Computed values

compound  space group  system  theory  remark  result  experiment
NiRh3  Pmmn, No. 59  -  r2SCAN meta-GGA  -  bulk modulus K 231 GPa  -
silver potassium carbonate (KAgCO3)  Ibca, No. 73  -  r2SCAN meta-GGA  -  ΔHf -1.4 eV/atom  -
LiIn14RuO24  P-1, No. 2  -  HSE06 hybrid DFT  -  theoretical Eg 2.4 eV  -
CsNi3Ge3  P-3m1, No. 164  -  r²SCAN+rVV10  -  V/N 24 Å³ per atom  -
Sr3Ca3RhPd2  Pnma  (010) surface  r2SCAN meta-GGA  -  surface formation energy 0.6 J m-2  -
V2TeO7  P2_12_12_1, No. 19  (011) face  r2SCAN meta-GGA  -  surface formation energy 0.3 J m-2  -
GaAsO3  R-3, No. 148  (0001) face  r²SCAN+rVV10  -  E_vac − E_VBM 6.3 eV  -
GdY16ScGa6O36  Cm, No. 8  -  r2SCAN meta-GGA  the magnetic order is undecided  magnetic moment per atom 0.1 μ_B/atom  -
Fe4SiBi2  I4/mcm  -  r2SCAN meta-GGA  -  V/N 17 Å³ per atom  -
TlAgCd2Se4  I-4, No. 82  (101) face  r2SCAN meta-GGA  -  surface formation energy 0.4 J m-2  -
tricalcium dinitride (Ca3N2)  R-3c, No. 167  -  HSE06 hybrid DFT  -  theoretical minimum direct band gap 1.84 eV  Ca3N2 (α, anti-bixbyite, Ia-3): band gap = 1.55 eV
Ba3AlO3NHF  Pnma  -  G0W0 from r²SCAN  -  theoretical Eg (G0W0) 5.62 eV  -
germanium(II) selenide (GeSe)  R-3m, No. 166  -  HSE06 hybrid DFT  -  theoretical Eg 0.2 eV  GeSe (Pnma): band gap = 1.13 eV (single crystal, room-temperature absorption)
MnSbF9  P-3  -  r²SCAN+rVV10  -  ΔHf -2.5 eV/atom  -
InNbO3  R-3, No. 148  -  r²SCAN+rVV10  -  magnetic moment per atom 0.0 μ_B/atom  -
MnFe2S4  I-4, No. 82  (001) face, slab: large  the study of adsorption in HSE06+D4 (starting from r²SCAN's structures)  -  hydrogen adsorption energy E_ads at the HSE06-D4 level -0.54 eV  -
NaGdI4  P2/m  -  r2SCAN meta-GGA  -  D_calc 4.54 g/cc; energy of cohesion 3.23 eV/atom  -
Ga4BN5  P-4m2, No. 115  -  HSE06 hybrid DFT  -  theoretical minimum direct band gap 3.56 eV  -
Pt2CuSi  Pnma, No. 62  (011) face  r2SCAN meta-GGA  -  surface formation energy 1.3 J m-2  -
ThRu2Ge2  I4/mmm, No. 139  (001) face, same orientation, cut at a different position  r2SCAN meta-GGA  -  electron work function 2.8 eV  -
Na2HfTeO6  P2_1/c, No. 14  -  r2SCAN meta-GGA  -  D_calc 6.33 g/cc; energy above the lowest-energy combination of other phases -38 meV atom⁻¹; energy of cohesion 5.05 eV/atom  -
Al4SbSiTe3  C2/m  -  r²SCAN+D4  -  ΔHf -0.3 eV/atom  -
TaRu4Al4  Cmmm, No. 65  (010) face  the study of adsorption in HSE06+D4 (starting from r²SCAN's structures)  -  hydrogen adsorption energy E_ads at the HSE06-D4 level -0.23 eV; adsorption energy E_ads of CO calculated using HSE06 with the D4 dispersion correction -0.75 eV; HSE06+D4 adsorption energy difference ΔE_H* − ΔE_CO* 0.52 eV  -
Lu3V7SbSiO24  P1, No. 1  -  HSE06 hybrid DFT  -  theoretical Eg 2.5 eV  -
BaRu2Al9  P6/mmm, No. 191  -  r2SCAN meta-GGA  -  magnetic moment per atom 0.0 μ_B/atom  -
BaSc5Ru4  P4/nmm  -  r2SCAN meta-GGA  -  surface energy γ of the lowest-energy face in its most stable termination 0.29 J m-2; work function of the most stable termination of the lowest-energy surface 2.30 eV  -
Hg4TeSe2S  I-42m, No. 121  -  HSE06 hybrid DFT  -  theoretical Eg 0.0 eV  -
Y2RhAs2  P63/mmc  (11-28) surface  r2SCAN meta-GGA  -  electron work function 3.9 eV  -
NiGaSn  R-3m, No. 166  -  r²SCAN, quasi-harmonic to first order  -  average linear CTE at 300 K (r2SCAN) 15.3 10⁻⁶/K; mean linear CTE (300–1000 K, r2SCAN) 16.0 10⁻⁶/K; r2SCAN-calculated mean Grüneisen constant at 300 K 2.04; isochoric temperature derivative of pressure at 300 K from r2SCAN 4.68 MPa/K  -
Hf26N35  C2/m, No. 12  (001) face  r2SCAN meta-GGA  -  electron work function 5.3 eV  -
Ir2PtIn2S2  C2/m, No. 12  -  HSE06 hybrid DFT  -  magnetic moment per atom 0.0 μ_B/atom  -
AuAlF8  P2_1, No. 4  -  r²SCAN+rVV10  -  magnetic moment per atom 0.0 μ_B/atom  -